Calculations on half-Heusler NbCoSb ((001) plane strained biaxially by +2.4%, remaining dimensions unchanged) with PBEsol yield a computed band gap of 0.00 eV.

With HSE06@PBE, we obtain for Ba₃SnS₅ [#140] ((001) plane strained biaxially by +3%) a computed band gap of 2.73 eV.

With HSE06@PBE, we obtain for Sr2HfPbO6 [P4/m] a computed band gap of 2.79 eV.

With PBE+D3(BJ), we obtain for Cu₂SnP₂Cl₂ [#42] a computed band gap of 0.00 eV.

Calculations on a 2D sheet of SnBiSbTe₄ with HSEsol yield a computed band gap of 0.92 eV.

With HSE06@PBE, we obtain for 2H-WSe₂ ((0001) plane strained biaxially by +1%, remaining dimensions unchanged) a computed band gap of 1.27 eV. In experiments on unstrained WSe2 (2H, P63/mmc), the band gap is 1.2 eV (bulk, indirect).

Calculations on Co3Ni2Si10 [C2/m] (+2% uniaxial strain along [010]) with r2SCAN yield a computed band gap of 0.00 eV.

With PBE0@PBE, we obtain for YNbO4 [P21] a computed band gap of 5.53 eV. Experimentally, YNbO4 (monoclinic fergusonite, C2/c) has a band gap of 4.55 eV (powder, UV-vis diffuse reflectance).

With rev-vdW-DF2, we obtain for BaFeCO₂ [#123] a computed band gap of 0.00 eV.

With PBE+D3(BJ), we obtain for AsNbO₄ [#31] a computed band gap of 2.63 eV.

With r2SCAN, we obtain for ordered Mg₀.₂₅Cd₀.₂₅Zn₀.₅O [#8] (uniaxial strain ∥ [010]: +3%) a computed band gap of 1.37 eV.

Calculations on Zn₂As₃I [#15] with HSE06@PBE yield a computed band gap of 1.59 eV.

With r2SCAN, we obtain for HfNbO₄ [#12] a computed band gap of 0.30 eV.

Calculations on ordered PbHf₀.₅Ti₀.₅O₃ [#123] with HSE06 yield a computed band gap of 2.82 eV.

With HSE06@PBE, we obtain for ordered Mg₀.₂₅Cd₀.₅Zn₀.₂₅S [#156] (under uniaxial strain of -3.6% in the [112̄0] direction, other dimensions fixed) a computed band gap of 2.62 eV.

Calculations on Hg₇Se₂Te₅ [#160] with HSE06 yield a computed band gap of 0.00 eV.